Calculated properties

1. monoclinic W2Mo2S5Se3 (Cm, monoclinic), sheet, 1 monolayer: PBE+D3(BJ) calculated smallest direct gap 1.709 eV
2. monoclinic Bi4Se5Te (C2/m, monoclinic), sheet, 1 monolayer: DFT (LDA) calculated smallest direct gap 1.148 eV
3. tetragonal hafnia, (100) slab, 5.4 Å thick film: HSE06@PBE calculated smallest direct gap 4.289 eV [experiment: bulk HfO2 (monoclinic, P21/c): smallest direct gap 5.61 eV (powder, 300 K, diffuse reflectance)]
4. half-Heusler ScNiSb (F-43m, cubic), (110) slab, 14.9 Å thick film: PBE0 calculated smallest direct gap 1.165 eV
5. hexagonal InS (indium monosulfide) (P63/mmc, hexagonal), sheet, 2L: DFT-HSE06 calculated smallest direct gap 2.339 eV [experiment: bulk InS (orthorhombic, Pnnm): smallest direct gap 2.58 eV (single crystal, 10 K, optical absorption)]
6. monoclinic WMoS3Se (Pm, monoclinic), sheet, 1 monolayer: DFT (LDA) calculated smallest direct gap 1.679 eV
7. β-Si3N4 (P63/m), (0001) surface, 4.4 Å film: DFT-HSE06 calculated smallest direct gap 2.609 eV [experiment: bulk Si3N4 (cubic spinel, Fd-3m): band gap 4.8 eV (powder, soft X-ray absorption and emission spectroscopy)]
8. corundum-type indium(III) oxide, (0001) slab, 14.6 Å thick film: HSE06@PBE calculated smallest direct gap 2.661 eV [experiment: bulk In2O3 (cubic, Ia-3): band gap 2.8 eV (direct)]
9. HfZrS4 (C2/m), sheet, 1 layer: HSE06@PBE calculated smallest direct gap 2.095 eV
10. SnSi2Ge3 (I-4m2): DFT-PBEsol (remark: doubtful: the gap is so narrow that the bands may be crossed or inverted) calculated smallest direct gap 0.084 eV
11. monoclinic GePtS2Se2 (P2/m, monoclinic), sheet, 1 monolayer: HSEsol calculated smallest direct gap 1.979 eV
12. diamond cubic silicon (Fd-3m, cubic), (001) slab, hydrogen-terminated film, 20.5 Å thick: HSE06@PBE calculated smallest direct gap 1.460 eV [experiment: bulk Si (diamond, Fd-3m): smallest direct gap 3.4 eV (approximate)]
13. Ge2Sb4Se3Te5 (Cm), sheet, 1 layer: rev-vdW-DF2 calculated smallest direct gap 0.446 eV
14. SrS (strontium sulfide), (001) film, thickness ~12 Å, Pb replacing the outermost Sr atoms: GLLB-SC calculated smallest direct gap 2.684 eV
15. HfZrO4, (010) film, about 10 Å thick (on the ordered crystal's own axes), with Se for the outermost O: HSE06@PBE calculated smallest direct gap 3.445 eV
16. rhombohedral GaAlO3 (R-3, rhombohedral), (0001) slab, 8.9 Å thick film: DFT-PBEsol calculated smallest direct gap 3.488 eV [experiment: GaAlO3 (alloy, R-3c): band gap 6.45 eV (film, XPS energy-loss onset)]